| formula | symmetry | system | functional | remark | atomic volume [A^3/atom] | lab value |
|---|---|---|---|---|---|---|
| InGaAl₂Sb₄ | P3m1, trigonal | P3m1 order with 10% unlike pairs | DFT-PBEsol | - | 30 | - |
| rhombohedral As$_{2}$SeTe$_{2}$ | No. 160 | - | PBE+D3(BJ) | - | 25 | - |
| rhombohedral ZrTa$_{6}$C$_{7}$ | No. 166 | at 8 GPa | DFT-PBEsol | - | 11 | - |
| monoclinic Ge$_{3}$Si$_{3}$N$_{8}$ | No. 6 | -0.75% uniaxial strain along [100] | PET-OMAD-S+D3(BJ) (machine-learned potential) | - | 11 | - |
| Heusler MnCo$_{2}$Si | - | - | PET-OMat-S (machine-learned potential) | - | 11 | volume = 11.09 Å³/atom (diffraction) |
| L12 NiPt3 | Pm-3m | - | DFT (r2SCAN) | not the ground state | 14 | - |
| alpha-zirconium monosilicide | - | -1.5% biaxial strain in the (010) plane | DFT-PBE | - | 17 | unstrained ZrSi (Pnma): volume = 17.41 Å³/atom (diffraction) |
| Ca8ZnSnO10 | R-3m | - | MACE-MPA-0 (machine-learned potential) | - | 14 | - |
| orthorhombic GaBN$_{2}$ | No. 25 | at 4.5 GPa | r2SCAN+rVV10 | - | 10 | - |
| monoclinic GeSi$_{2}$N$_{4}$ | No. 6 | +1.2% biaxial strain in the (100) plane | DFT-PBE | - | 11 | - |
| monoclinic In$_{7}$P$_{5}$As$_{2}$ | No. 5 | C2 order with 43% unlike pairs | DFT-PBEsol | - | 26 | - |
| α-ditantalum carbide | - | -2% biaxial strain in the (0001) plane | DFT-PBE | - | 13 | unstrained Ta2C (P-3m1): volume = 13.77 Å³/atom (293 K, diffraction) |
| calcium acetylide-II | - | - | DFT (r2SCAN) | - | 16 | CaC2 (P-1): volume = 16.32 Å³/atom (diffraction) |
| tetragonal AuAgCu$_{2}$ | No. 123 | - | DFT-PBEsol | - | 14 | - |
| tetragonal hafnium dioxide (HfO$_{2}$) | No. 137 | at 2.5 GPa | DFT-PBE | - | 11 | HfO2 (P21/c) at ambient pressure: volume = 11.53 Å³/atom (diffraction) |
| rutile-type CaBr2 | P42/mnm | at 2 GPa | DFT (r2SCAN) | - | 32 | CaBr2 (Pnnm) at ambient pressure: volume = 32.74 Å³/atom (diffraction) |